Computed values

Within PET-OMat-S (machine-learned potential), trigonal Cd₂STe (space group No. 156) is found to have a formation energy per atom of -0.51 eV atom⁻¹.
HfZrNbN3 (space group P3m1) was studied in PET-OMat-S (machine-learned potential), where its formation energy per atom equals -1.54 eV atom⁻¹.
Within GGA-PBE, tetragonal InCdScC₂ (space group No. 115) is found to have a formation energy per atom of 0.73 eV atom⁻¹.
AsSI (space group Pnma) was studied in PET-OMat-S+D3(BJ) (machine-learned potential), where its formation energy per atom equals -0.37 eV atom⁻¹.
In the lab, MoO3 (Pnma) shows a formation enthalpy of -744.5 kJ/mol (powder, combustion calorimetry). Within r²SCAN, MoO3 (space group P4/nmm) is found to have a formation energy per atom of -2.04 eV atom⁻¹.
ZrWGe2Si2 (space group Amm2) was studied in r²SCAN, where its formation energy per atom equals -0.15 eV atom⁻¹.
hexagonal MoSeTe (space group No. 187) was studied in MACE-MPA-0+D3(BJ) (machine-learned potential), where its formation energy per atom equals -0.46 eV atom⁻¹.
tetragonal Ga₂Sr (space group No. 141) was studied in GGA-PBEsol, where its formation energy per atom equals -0.49 eV atom⁻¹.
rhombohedral Ga₂CO (space group No. 160) was studied in GGA-PBEsol, where its formation energy per atom equals -0.47 eV atom⁻¹.
orthorhombic HfTi₂SiS₈ (space group No. 47) (1 + 1 superlattice) was studied in PW91 (remark: doubtful: it includes the strain energy of another functional's geometry), where its formation energy per atom equals -1.10 eV atom⁻¹.
monoclinic Sn₄S₂SeTe (space group No. 6) was studied in GGA-PBE (remark: doubtful: it includes the strain energy of another functional's geometry), where its formation energy per atom equals -0.32 eV atom⁻¹.
Within LAK, Sn4SSe2Te (space group Pmmm) (remark: doubtful: it includes the strain energy of another functional's geometry) is found to have a formation energy per atom of -0.23 eV atom⁻¹.
Within rev-vdW-DF2, monoclinic SnGe₃TeSe₂S (space group No. 6) (1 + 1 superlattice) is found to have a formation energy per atom of -0.28 eV atom⁻¹.
Within GGA-PBE, hexagonal In₂GaScO₆ (space group No. 187) (1 + 1 superlattice) (remark: doubtful: it includes the strain energy of another functional's geometry) is found to have a formation energy per atom of -2.07 eV atom⁻¹.
Within LDA, hexagonal MoTiSe₄ (space group No. 187) (remark: doubtful: it includes the strain energy of another functional's geometry) is found to have a formation energy per atom of -0.85 eV atom⁻¹.
tetragonal Sn₂NiFeTi₂ (space group No. 115) (1 + 1 superlattice) was studied in LDA (remark: doubtful: it includes the strain energy of another functional's geometry), where its formation energy per atom equals -0.35 eV atom⁻¹.
orthorhombic MoTaTi (space group No. 74) was studied in GGA-PBE (remark: doubtful: it includes the strain energy of another functional's geometry), where its formation energy per atom equals -0.05 eV atom⁻¹.
Within optB88-vdW, orthorhombic Ag₂K₄AsP (space group No. 38) (1 + 1 superlattice) (remark: doubtful: it includes the strain energy of another functional's geometry) is found to have a formation energy per atom of -0.46 eV atom⁻¹.
rhombohedral Sn₃HfS₈ (space group No. 166) was studied in MACE-MPA-0 (machine-learned potential), where its formation energy per atom equals -0.67 eV atom⁻¹.
Within GGA-PBEsol, Al2Ga2SbAs3 (space group P3m1) (2 + 2 superlattice) is found to have a formation energy per atom of -0.28 eV atom⁻¹.
Within SevenNet-0 (machine-learned potential), BaSrO4 (space group Pmmn) (2 + 2 superlattice) is found to have a formation energy per atom of -1.91 eV atom⁻¹.
Pb3CdTe2Se2 (space group P21/m) (2 + 2 superlattice) was studied in r²SCAN, where its formation energy per atom equals -0.56 eV atom⁻¹.
Within GGA-PBEsol, tetragonal RuTiSr₂O₆ (space group No. 123) (remark: doubtful: it includes the strain energy of another functional's geometry) is found to have a formation energy per atom of -2.58 eV atom⁻¹.
Within MACE-MPA-0 (machine-learned potential), monoclinic In₂Al₂P₂BiSb (space group No. 6) (1 + 1 superlattice) is found to have a formation energy per atom of -0.10 eV atom⁻¹.